Within SevenNet-0 (machine-learned potential), Li₂RhSb (lithium rhodium antimonide) (F4̄3m) is found to have a formation energy per atom of -0.6 eV per atom. Within GGA-PBEsol, intermetallic TaNbCo₃Ni (R3m) is found to have a V/N of 12 Å³/atom. NbRuNiCu (Pmmm) was studied in PBEsol+DMFT, where its max. long-lived d moment (PM state) equals 0.097 μ_B, its largest instantaneous d-shell moment m_inst equals 1.721 μ_B and its quasiparticle mass renormalisation equals 1.158. Within r²SCAN, YPdSi2 (R-3m) is found to have a ρ of 5.770 g/cm³, an average nearest-neighbor distance of 2.583 Å, a lattice parameter a of 4.068 Å, a length of lattice vector c of 15.15 Å and a ⟨d⟩ from the Si site to its 3 NNs of 2.459 Å. InGaAl₂Sb₄ (indium gallium aluminum antimonide) (I4̄) was studied in CAM-B3LYP, where its computed min. direct gap equals 3.402 eV. Within GGA-PBEsol, AlB2-type vanadium diboride (+3% [0001] uniaxial strain) is found to have a V/N of 8 Å³/atom. In experiments on unstrained VB2 (P6/mmm), the volume is 7.93 Å³/atom (295 K, diffraction). Ni₅SnSb (nickel tin antimonide) (P4/mmm) was studied in DFT-LDA, where its formation energy per atom equals -0.2 eV per atom. Within PET-OMAD-S (machine-learned potential), AgAlSe2 (P3m1) is found to have a V/N of 21 Å³/atom. When AgAlSe2 (I-42d) is measured, the volume is 23.83 Å³/atom (diffraction). Within GGA-PBEsol, SrAg2GaGe (I4mm) is found to have a stiffness matrix element C33 of 111.7 GPa, a stiffness matrix element C44 of 35.19 GPa, a ν_VRH of 0.307, a speed of sound (longitudinal, polycrystalline) of 3.964 km s⁻¹, a transverse elastic wave velocity in the polycrystal of 2.090 km s⁻¹ and a Debye temperature ΘD from the average sound velocity of 252.4 K. Within GGA-PBEsol, TaNb₂N₃ (tantalum niobium nitride) (P6₃/mmc) is found to have a phonon contribution to the basal-plane electrical resistivity at room temperature of 17.22 μΩ·cm, a phonon-induced electrical resistivity in the c direction at room temperature of 18.79 μΩ·cm, an electron-phonon interaction constant lambda of 0.180 and an electron mean free path at room temperature of 14.99 nm. Within GGA-PBEsol, Mg₃TaN₃ (magnesium tantalum nitride) (Cmcm) (under biaxial strain of +2% in the (100) plane, other dimensions fixed) (remark: doubtful: the gap is so narrow that the bands may be crossed or inverted) is found to have a computed min. direct gap of 0.075 eV. RbBrCl₂ (R3̄m) was studied in GGA-PBEsol, where its stiffness matrix element C13 equals 5.39 GPa, its stiffness matrix element C33 equals 33.31 GPa, its stiffness matrix element C44 equals 5.94 GPa, its ν_VRH equals 0.302, its speed of sound (longitudinal, polycrystalline) equals 2.549 km s⁻¹ and its transverse elastic wave velocity in the polycrystal equals 1.358 km s⁻¹. Within r²SCAN, PtRhB₂ (platinum rhodium boride) (I4̄m2) (pressurized to 4.5 GPa) is found to have a volume change of -2.359 %. Within PET-MAD-S 1.6+D3(BJ) (machine-learned potential), Al₃NAs₂ (I4̄m2) (+3% (001) biaxial strain) is found to have an E_strain of 13.58 meV atom⁻¹ and a mean biaxial stress (tension positive) of 3.950 GPa. Sr2IrGe (R3m) was studied in OFR2, where its V/N equals 32 Å³/atom. Rb3K3Te2F2 (Fmmm) was studied in AM05 (remark: doubtful: it includes the strain energy of another functional's geometry), where its ΔE_mix vs. Pm3̄m Rb₃TeF and Pm3̄m K₃TeF equals 7.273 meV atom⁻¹. intermetallic TaIrCu (Imm2) was studied in GGA-PBEsol, where its formation energy per atom equals -0.3 eV per atom. In₂Ba₃As₃P (C2) (pressurized to 1 GPa) was studied in HSE, where its lattice parameter a equals 14.24 Å, its unit cell dimension b equals 11.03 Å, its length of lattice vector c equals 7.144 Å, its ρ equals 5.313 g/cm³, its average nearest-neighbor distance equals 2.808 Å and its shortest In–neighbor distance in the first coordination shell equals 2.571 Å. delta-Ni2Al3 (P-3m1) was studied in PET-OMat-S (machine-learned potential), where its V/N equals 14 Å³/atom. Within HSE, ScInAlN₃ (scandium indium aluminum nitride) (P3m1) (-1.5% [11̄00] uniaxial strain) is found to have a computed min. direct gap of 3.406 eV. intermetallic Ta₅Pt (Cmmm) was studied in r²SCAN, where its ρ equals 17.51 g/cm³, its average nearest-neighbor distance equals 2.795 Å, its lattice parameter a equals 4.618 Å, its unit cell dimension b equals 13.52 Å, its length of lattice vector c equals 3.342 Å and its average distance from the Ta site to its first coordination shell equals 2.992 Å. Al₄N₂PAs (Pmm2) was studied in GGA-PBEsol, where its N(E) within ~0.2 eV of EF equals 0.123 states/eV per atom. La2Ga3C (Imm2) was studied in r²SCAN, where its N(E) within ~0.2 eV of EF equals 0.431 states/eV per atom. Within MACE-MPA-0 (machine-learned potential), MgSrSbH (P3m1) is found to have a Hill shear modulus of 20.18 GPa, a Young's modulus (Voigt–Reuss–Hill average) of 48.78 GPa, a stiffness matrix element C11 of 84.67 GPa, a stiffness matrix element C12 of 39.36 GPa, a stiffness matrix element C13 of 16.96 GPa and a stiffness matrix element C33 of 18.68 GPa. Within optB88-vdW, GaGe (gallium germanide) (Cm) is found to have a N(E) within ~0.2 eV of EF of 0.244 states/eV per atom and an average electron speed at the Fermi level of 9.577 10⁵ m/s. Within r²SCAN, LiNaGeF6 (P312) is found to have a ρ of 3.380 g/cm³, an average nearest-neighbor distance of 1.883 Å, a lattice parameter a of 5.032 Å, a length of lattice vector c of 4.851 Å and a ⟨d⟩ from the Na site to its 6 NNs of 2.311 Å. ZnTa2O6 (C2/m) was studied in MACE-MPA-0 (machine-learned potential), where its B0 equals 107 GPa. Within r2SCAN+D4, MgCdZn₂S₄ (magnesium cadmium zinc sulfide) (P4̄2m) is found to have a mean electronic dielectric constant ε∞ of 4.987, a mean long-wavelength refractive index of 2.233 and an optical birefringence (extraordinary minus ordinary) of -0.001. Within GGA-PBEsol, Ru2Ga2Ge (P-3m1) is found to have a formation energy per atom of -0.2 eV per atom. Within r²SCAN, Ba₂Hf₃S₈ (barium hafnium sulfide) (C2/m) is found to have a mean electronic dielectric constant ε∞ of 5.574 and a mean long-wavelength refractive index of 2.361. KNa₂VO₄ (potassium sodium vanadium oxide) (I4̄2m) (pressurized to 2.5 GPa) was studied in PET-MAD-S 1.6 (machine-learned potential) (remark: without LO-TO splitting), where its top zone-centre optical mode equals 834 cm-1. Within GGA-PBEsol, Ti₄Si₃Ge (Cmmm) (remark: without LO-TO splitting) is found to have a top zone-centre optical mode of 386 cm-1.